crystal	symmetry	system	method	remark	V/N [Å³/atom]	expt.
TiWAl<sub>6</sub>	No. 123	ε<sub>biax</sub> = -2.4% in the (001) plane	PET-OMAD-S (machine-learned potential)	-	14.5	-
Ru<sub>6</sub>PdNiSi<sub>4</sub>	No. 6	-	PET-OMat-S (machine-learned potential)	-	13.1	-
NbP (niobium phosphide)	No. 109	ε<sub>biax</sub> = -1.6% in the (100) plane	LDA	-	15.1	-
NiAs-type molybdenum mononitride	-	ε<sub>biax</sub> = +2.25% in the (0001) plane	SevenNet-0 (machine-learned potential)	-	10.5	unstrained MoN (P63mc): volume = 10.01 Å³/atom (diffraction)
OsSnSe	No. 31	-	PBEsol	-	19.4	-
Si<sub>2</sub>GeSn	No. 156	uniaxially strained by +1.5% along [11-20]	GFN1-xTB (tight binding)	-	25.2	-
Cu2InAlO4	P-3m1	-	LDA+U	-	11.5	-
V<sub>2</sub>SSe<sub>3</sub>	No. 156	-	PBE+D3(BJ)	-	18.5	-
Li<sub>2</sub>Br<sub>3</sub>	No. 167	-	PBE	-	24.2	-
SnSi<sub>2</sub>	No. 191	-	PBEsol	doubtful: it relaxed to a cell whose proportions differ from the given one's by over 8%	19.5	-
Ta<sub>2</sub>NbMoSe<sub>8</sub>	No. 44	ε<sub>biax</sub> = +1.2% in the (010) plane	PBE+D3(BJ)	-	21.3	-
SnSi<sub>5</sub>Ge<sub>6</sub>	No. 8	uniaxially strained by +1.2% along [100]	PBE	-	23.4	-
Li<sub>2</sub>GeMoO<sub>6</sub>	No. 148	external pressure of 6 GPa	PET-OMAD-S (machine-learned potential)	-	9.2	-
BeCd<sub>2</sub>HgTe<sub>4</sub>	No. 6	ε<sub>biax</sub> = +0.75% in the (010) plane	PBE	-	32.8	-
Pb<sub>2</sub>CGe	No. 156	external pressure of 1 GPa	rev-vdW-DF2	-	23.7	-
MoCo<sub>2</sub>NiSi<sub>8</sub>	No. 160	-	SevenNet-l3i5 (machine-learned potential)	-	13.5	-